DFT results

crystal & symmetry & system & theory & remark & result & lab value \\
\hline
K₂SO₄ (potassium sulfate) & Pnma, No. 62 & - & BLYP & - & compression modulus 22 GPa & - \\
TbN & Fm-3m & - & BEEF-vdW & - & compression modulus 156 GPa & bulk modulus 176 GPa (high-pressure X-ray powder diffraction to 43 GPa) \\
paratellurite (tellurium dioxide) & - & on the r2SCAN structure & LC-ωPBE & - & calculated band gap 9.22 eV & optical gap 3.5 eV \\
pyrochlore neodymium zirconate & - & - & DFT-PBE & without LO-TO splitting & ω_max(Γ) 725 cm^-1 & - \\
Sr (strontium) & Fm3̄m, No. 225 & - & AM05 & - & mean atomic volume 53.4 A^3/atom & volume 56.32 Å³/atom (diffraction) \\
auricupride (Cu₃Au) & - & - & vdW-DF2 & - & elastic stiffness coefficient c33 115 GPa; elastic stiffness coefficient c44 32.6 GPa; elastic stiffness coefficient c66 32.6 GPa & C44 66.3 GPa (fcc, single crystal, ordered) \\
pyrite-type rhodium diselenide & Pa3̄, No. 205 & - & rVV10 & - & magnetic moment per atom 0.00 Bohr magnetons per atom & - \\
triclinic ruthenium tetraphosphide & - & - & HSEsol & - & calculated smallest direct band-gap energy E_g,dir 2.15 eV & band gap 0.64 eV (h, triclinic, powder, 400 to 550 K, thermal gap, twice the resistivity activation energy, resistivity vs temperature) \\
WCl6 & R-3 & - & DFT-PBEsol & - & E_f -0.92 eV/atom & formation enthalpy -602.5 kJ/mol (298 K) \\
Cu₂MnAl Heusler alloy & Fm3̄m, No. 225 & - & PBE0 & - & E_f -0.22 eV/atom & - \\
Sn₂P₂Se₆ (tin selenohypodiphosphate) & P2₁/c, No. 14 & - & HSEsol & - & mean atomic volume 25.2 A^3/atom & volume 25.25 Å³/atom (diffraction) \\
β-strontium cyanamide & - & - & B3LYP & - & mean atomic volume 17.6 A^3/atom & volume 17.12 Å³/atom (293 K, diffraction) \\
Ce3 Ga3 Ge2 O10 S3 & P6̄2c, No. 190 & - & rev-vdW-DF2 & - & E_f -2.19 eV/atom & - \\
post-perovskite CaPtO₃ & - & - & LAK & - & a 3.167 Å; unit-cell parameter b 10.008 Å; lattice parameter c 7.409 Å & a = 3.126, b = 9.92, c = 7.351 Å (diffraction, on the paper's own axes) \\
Na3WO4Cl & P4/nmm & on the r2SCAN structure & QSGW & - & calculated smallest direct band-gap energy E_g,dir 9.23 eV & - \\
Magnéli phase V₅O₉ & - & - & PBE+U & - & E_f -2.47 eV/atom & formation enthalpy -3380.4 kJ/mol, or -2.5025 eV/atom (298 K) \\
GdAgGe & P-62m & - & revPBE+D3 & in its own antiferromagnetic order & magnetic moment per atom 0.00 Bohr magnetons per atom & - \\
BiTeCl (bismuth tellurochloride) & P6₃mc, No. 186 & - & r2SCAN+rVV10 & - & a 4.257 Å; lattice parameter c 12.628 Å & a = 4.241 Å \\
srebrodolskite (dicalcium ferrite) & - & - & BEEF-vdW & - & mean atomic volume 12.8 A^3/atom & volume 12.40 Å³/atom (diffraction) \\
cubic europium(II) fluoride & - & - & r2SCANh & - & mean atomic volume 16.4 A^3/atom & volume 16.23 Å³/atom (diffraction) \\
CoS2 & Pa-3 & - & revPBE+D3 & - & local spin moment on Co 0.84 μB & ordered moment 0.85 μB (for Co, neutron diffraction) \\
Ag2 K1 S4 Sb1 & I4̄2m, No. 121 & - & r2SCAN0 & - & a 6.868 Å; lattice parameter c 8.622 Å & a = 6.886, c = 8.438 Å (crystal structure determination) \\
As2O5 & P212121 & - & r2SCAN0 & - & a 4.607 Å; unit-cell parameter b 8.420 Å; lattice parameter c 8.627 Å & a = 4.626, b = 8.449, c = 8.646 Å (diffraction, on the paper's own axes) \\
MnPS₃ (manganese phosphorus trisulfide) & C2/m, No. 12 & - & HSE06+D3 & D3 may have made this false & calculated band gap 2.88 eV & band gap 2.94 eV (layered MPS3 structure, 5 K, optical) \\